{"formula": "Mo2SeS3", "case": "sheet", "xc": "PBE+rVV10L", "ionisation energy [eV]": 5.74}
{"formula": "ZrSiN2F2", "case": "(010) thin film, with a thickness of about 7 Å, orientation given in the ordered crystal's own axes", "xc": "PW91", "ionisation energy [eV]": 5.97}
{"formula": "Sc2InN3", "case": "(001) thin film, approximately 10 Å thick, {110} in cubic notation", "xc": "revPBE", "ionisation energy [eV]": 3.32}
{"formula": "ZrCoBi", "sg": "F-43m", "case": "(110) face, 8.8 Å thick film", "xc": "SCAN", "ionisation energy [eV]": 4.20}
{"formula": "rock salt lead selenide", "case": "(110) face, 8.6 Å thick film", "xc": "r2SCAN meta-GGA", "ionisation energy [eV]": 4.81}
{"formula": "perovskite lanthanum scandate", "case": "(100) face, 5.8 Å thick film", "xc": "DFT (PBEsol)", "ionisation energy [eV]": 5.37}
{"formula": "titanium dioxide-II", "case": "(001) face, 7.3 Å thick film", "lab value": "TiO2 (P42/mnm): ionisation energy 7.36 eV (single crystal, (001) face, photoelectron spectroscopy)", "xc": "DFT-LDA", "ionisation energy [eV]": 6.91}
{"formula": "PbSiCTe", "sg": "R3m", "case": "2D slab, 2L", "xc": "RPBE", "remark": "doubtful", "ionisation energy [eV]": 4.20}
{"formula": "zirconia (ZrO2)", "sg": "Pnma", "case": "(010) face, 6.0 Å thick film", "xc": "HSE06 hybrid DFT", "ionisation energy [eV]": 8.49}
{"formula": "potassium yttrium tetrafluoride (KYF4)", "case": "(11-20) thin film, with a thickness of about 8 Å, orientation given in the ordered crystal's own axes", "xc": "DFT-LDA", "ionisation energy [eV]": 7.97}
{"formula": "ordered Hf0.5Zr0.5O2", "sg": "P2_1", "case": "(100) face, 10.1 Å thick film", "xc": "LAK", "ionisation energy [eV]": 7.46}
{"formula": "chalcopyrite ZnSnAs2", "sg": "I-42d", "case": "(110) surface, 6.2 Å film", "xc": "HSE06 hybrid DFT", "ionisation energy [eV]": 5.29}
{"formula": "Bi6SeS2Te6", "case": "2D slab", "xc": "HSE06@PBE", "ionisation energy [eV]": 5.75}
{"formula": "Ga2Al3As4Sb", "sg": "R3m", "case": "(11-20) face, 8.3 Å thick film", "xc": "DFT (PBE)", "ionisation energy [eV]": 5.07}
{"formula": "BaZnPF", "sg": "P4/nmm", "case": "(100) face, 6.3 Å thick film", "xc": "RPBE", "ionisation energy [eV]": 3.62}
{"formula": "ordered Mg0.5Zn0.5O", "sg": "P3m1", "case": "(11-20) face, 4.9 Å thick film", "xc": "HSE06@PBE", "ionisation energy [eV]": 7.08}